## SnSe2 [P-3m1], with the lattice vectors of PtSe2
PBE+D3(BJ) results
mean distance to the nearest neighbour: 2.651 Å
mean distance from the Sn site to its 6 nearest neighbours: 2.651 Å

## InAlN2 [P3m1]
DFT (PBEsol) results
volume: 13 Å³ per atom

## 4H-SnS2, under biaxial strain of -1.6% in the (0001) plane
PBE+D3 results
volume: 23 Å³ per atom

## ZrHfO4 [C2]
HSE03 results
calculated band gap: 5.8 eV

## WMoSe4, sheet, biaxial strain ε∥ = +3%
Stillinger-Weber (force field) results
remark: without LO-TO splitting
highest zone-center phonon frequency: 392 cm⁻¹

## TiTaCo6 [P4/mmm], -1% uniaxial strain along [100]
DFT (PBEsol) results
lattice constant c: 7.124 Å
density: 10.79 g/cm³
mean distance to the nearest neighbour: 2.489 Å
shortest distance from Co to its first shell of neighbours: 2.483 Å
longest distance from Co to its first shell of neighbours: 2.544 Å
mean transverse strain: 0.351 %

## wurtzite AlSb [P63mc]
LAK results
bulk modulus: 52 GPa
experimental value: AlSb (4-coordinated, F-43m): bulk modulus = 57.3 GPa

## β-Sn3N4
DFT (PBE) results
bulk modulus: 102 GPa
experimental value: Sn3N4 (γ, spinel, Fd-3m): bulk modulus = 149 GPa (equation of state)

## NaTaN2 [R-3m], under biaxial strain of +4.5% in the (0001) plane
PET-OMat-S+D3(BJ) (machine-learned potential) results
volume: 13 Å³ per atom

## SbTaBr8 [P2/m]
DFT (r2SCAN) results
remark: doubtful: it includes the strain energy of another functional's geometry
formation energy: -0.9 eV per atom

## InGa5Al2N8 [I-4m2], under biaxial strain of +0.5% in the (001) plane
GLLB-SC results
mean electron effective mass: 0.20 electron masses

## BeZnSeTe [P3m1], +3% biaxial strain parallel to (0001), zero out-of-plane strain
GLLB-SC results
mean electron effective mass: 0.25 electron masses

## Fe3GaBi [R-3m]
DFT (PBE) results
density of states within about 0.2 eV of the Fermi level: 0.589 states/eV per atom
spin polarisation near the Fermi level: 2.36 %
largest spin moment on one atom: 2.207 μB

## Mg2AsCl [R3m], under biaxial strain of -1.5% in the (0001) plane
LAK results
energy relative to the unstrained cell: 3.867 meV/atom
mean in-plane stress, positive in tension: -1.532 GPa

## TiHfCN [P4/mmm], under uniaxial strain of +1.6% in the [001] direction
DFT (PBEsol) results
remark: without LO-TO splitting
highest zone-center phonon frequency: 622 cm⁻¹

## Mo [Im-3m]
DFT (PBE) results
density of states within about 0.2 eV of the Fermi level: 0.626 states/eV per atom
mean Fermi velocity: 7.845 10⁵ m/s
shear modulus (Hill average): 118.9 GPa
Young's modulus (Hill average): 310.0 GPa
elastic constant C11: 465.6 GPa
elastic constant C12: 161.3 GPa
experimental value: shear modulus = 120 GPa (bcc), Young's modulus = 324 GPa (bcc, 298 K), C11 = 441 GPa (single crystal, 293 K), C12 = 174 GPa (cubic, single crystal)

## BaCdPF [P4/nmm]
HSE06@PBE results
calculated band gap: 1.9 eV

## PbSnO3 [P4mm]
hybrid DFT (HSE06) results
calculated band gap: 2.7 eV
experimental value: PbSnO3 (Fd-3m): band gap = 2.8 eV (powder, UV-vis diffuse reflectance)

## Mg2GeSiN4 [Pc], under uniaxial strain of +1.5% in the [100] direction
DFT (LDA) results
calculated smallest direct gap: 3.848 eV

## RuCo2NiSi8 [R3m], under uniaxial strain of -1% in the [0001] direction
DFT (PBEsol) results
calculated band gap: 0.0 eV

## TaTi4C5 [R-3m], under biaxial strain of -0.75% in the (0001) plane
GFN1-xTB (tight binding) results
energy relative to the unstrained cell: 1.713 meV/atom
mean in-plane stress, positive in tension: -4.094 GPa

## MnFeGe2 [P21], under uniaxial strain of -1.6% in the [100] direction
DFT (PBE) results
lattice constant a: 4.634 Å
lattice constant b: 4.734 Å
lattice constant c: 4.733 Å
density: 8.190 g/cm³
mean distance to the nearest neighbour: 2.385 Å
shortest distance from Mn to its first shell of neighbours: 2.407 Å

## MnO [R-3m], under biaxial strain of -1.5% in the (0001) plane
DFT (PBEsol) results
net magnetic moment: 0.0 μB per atom

## NbW3Se8 [Imm2], at a pressure of 6 GPa
GFN1-xTB (tight binding) results
density of states within about 0.4 eV of the Fermi level: 0.306 states/eV per atom

## Al2PAs [R3m], at a pressure of 0.5 GPa
DFT (PBE) results
lattice constant a: 3.963 Å
lattice constant c: 19.42 Å
density: 3.015 g/cm³
mean distance to the nearest neighbour: 2.404 Å
shortest distance from P to its first shell of neighbours: 2.381 Å
longest distance from P to its first shell of neighbours: 2.409 Å

## CsCl-type ZrCu, under biaxial strain of -1.5% in the (001) plane
PBE+SOC results
density of states within about 0.2 eV of the Fermi level: 1.374 states/eV per atom
mean Fermi velocity: 2.980 10⁵ m/s

## NaZn2Al2 [I4/mmm]
DFT (LDA) results
density of states within about 0.2 eV of the Fermi level: 0.372 states/eV per atom

## ZrSnS3Se [P3m1], at 3 GPa
PBE+D3(BJ) results
change in volume: -6.732 %

## cubic K2PtBr6 [Fm-3m], under +1.2% shear between [110] and [001]
PET-OMat-S (machine-learned potential) results
energy relative to the unstrained cell: 0.101 meV/atom
shear stress: 0.086 GPa

## GeSi2N4 [Pm], +2% biaxial strain parallel to (001), zero out-of-plane strain
PET-OMat-S (machine-learned potential) results
energy relative to the unstrained cell: 13.55 meV/atom
mean in-plane stress, positive in tension: 9.230 GPa

## TlH2F [P4/mmm]
DFT (PBE) results
formation energy: -0.3 eV per atom

## BaSrTa2O6 [Amm2], +2.4% uniaxial strain along [100], other dimensions held
DFT (PBE) results
remark: doubtful
energy relative to the unstrained cell: 7.395 meV/atom